- FeRuIr₂ (space group Pmmm): r2SCAN meta-GGA calculated band gap 0.00 eV
- Rb₂Hg(CO₃)₂ (space group C2/m): HSE06 hybrid DFT calculated band gap 2.58 eV
- NbON (niobium oxynitride) (space group P1): HSE06 hybrid DFT calculated band gap 2.61 eV [measured: NbON (P21/c): optical gap 2.1 eV (at an unstated temperature, on a film)]
- Sc₃Ga₂Al (space group Cmmm): r2SCAN meta-GGA calculated band gap 0.00 eV
- Ta₂Ru₃Sn₂ (space group R3m): HSE06 hybrid DFT calculated band gap 0.90 eV
- Mg₂VBr₆ (space group P3̄1m): HSE06 hybrid DFT calculated band gap 4.40 eV
- KNiRhF₅ (space group Imma): r2SCAN+U calculated band gap 0.00 eV
- Sr2Fe2OS2F2 (space group I4/mmm): GW (G0W0 from r2SCAN) calculated band gap 1.42 eV